{"compound": "BaSrLa2Au8", "space_group": "Immm", "method": "DFT (r2SCAN)", "lattice constant a [Å]": 4.717, "lattice constant b [Å]": 8.402, "lattice constant c [Å]": 15.63, "density [g/cm³]": 11.15, "mean distance to the nearest neighbour [Å]": 2.958}
{"compound": "CdF2H2MgO2", "space_group": "#6", "method": "HSE06+BSE", "binding energy of the lowest direct exciton [eV]": 1.103, "energy of the lowest bright exciton [eV]": 3.688, "refractive index at 589 nm with excitons": 1.662}
{"compound": "inverse Heusler Fe2CoSi", "space_group": "F-43m", "system": "+1.5% biaxial strain in the (001) plane, other dimensions held", "method": "PBEsol+DMFT", "largest lasting moment of a d shell in the paramagnet [μB]": 2.455, "largest instantaneous moment of a d shell [μB]": 2.686}
{"compound": "Hf2PtS5Se", "space_group": "P3m1", "method": "r²SCAN+D3(BJ)", "lattice constant a [Å]": 3.616, "lattice constant c [Å]": 17.10, "density [g/cm³]": 6.786, "mean distance to the nearest neighbour [Å]": 2.502, "shortest distance from Se to its first shell of neighbours [Å]": 2.651, "longest distance from Se to its first shell of neighbours [Å]": 2.651}
{"compound": "LaNNiO", "space_group": "#47", "method": "GAM", "density of states within about 0.4 eV of the Fermi level [states/eV per atom]": 0.642}
{"compound": "BrClH2K4", "space_group": "#10", "system": "at 8 GPa", "method": "DFT (r2SCAN)", "computed smallest direct gap [eV]": 4.821}
{"compound": "NaOsF6", "space_group": "R-3", "method": "DFT (r2SCAN)", "remark": "doubtful", "mean electron mass [electron masses]": 5.75}
{"compound": "ordered NbS0.75Se1.25", "space_group": "#156", "method": "r²SCAN+D3(BJ)", "lattice constant a [Å]": 3.412, "lattice constant c [Å]": 25.30, "density [g/cm³]": 5.617, "mean distance to the nearest neighbour [Å]": 2.534, "shortest distance from Se to its first shell of neighbours [Å]": 2.587, "longest distance from Se to its first shell of neighbours [Å]": 2.608}
{"compound": "hexagonal GePd2", "space_group": "#189", "system": "+1% biaxial strain in the (0001) plane", "method": "HISS", "volume [Å³ per atom]": 14.8}
{"compound": "ordered Sn0.5Ge0.125Si0.375", "space_group": "#8", "method": "hybrid DFT (HSE06)", "hole mass (harmonic mean over directions) [m_e]": 0.096, "energy of mixing from Ge5Si3 and Sn5Si3 in the Cm structure [meV/atom]": 8.371}
{"compound": "AuCuIn2O4", "space_group": "P-6m2", "system": "at 4 GPa", "method": "GLLB-SC", "computed band gap [eV]": 1.06}
{"compound": "TiCrSi3C5", "space_group": "P3m1", "method": "SevenNet-0 (machine-learned potential)", "shear modulus (Hill average) [GPa]": 63.17, "Young's modulus (Hill average) [GPa]": 169.7, "elastic constant C11 [GPa]": 280.0, "elastic constant C12 [GPa]": 129.1, "elastic constant C13 [GPa]": 124.5, "elastic constant C33 [GPa]": 305.0}
{"compound": "IO6RhSr", "space_group": "#149", "method": "DFT (r2SCAN)", "hole mass (harmonic mean over directions) [m_e]": 3.547}
{"compound": "HfTaNbC3", "space_group": "Imm2", "system": "-1% uniaxial strain along [100]", "method": "hybrid DFT (HSE06)", "volume [Å³ per atom]": 11.4}
{"compound": "hafnium(IV) oxide (HfO2)", "space_group": "#61", "measured": "volume = 11.04 Å³/atom (diffraction)", "method": "DFT (r2SCAN)", "volume [Å³ per atom]": 13.0}
{"compound": "CuNbO3", "space_group": "#12", "system": "+1.5% biaxial strain in the (100) plane", "method": "DFT (PBEsol)", "lowest optical phonon at the zone centre (negative if imaginary) [cm⁻¹]": 37.36}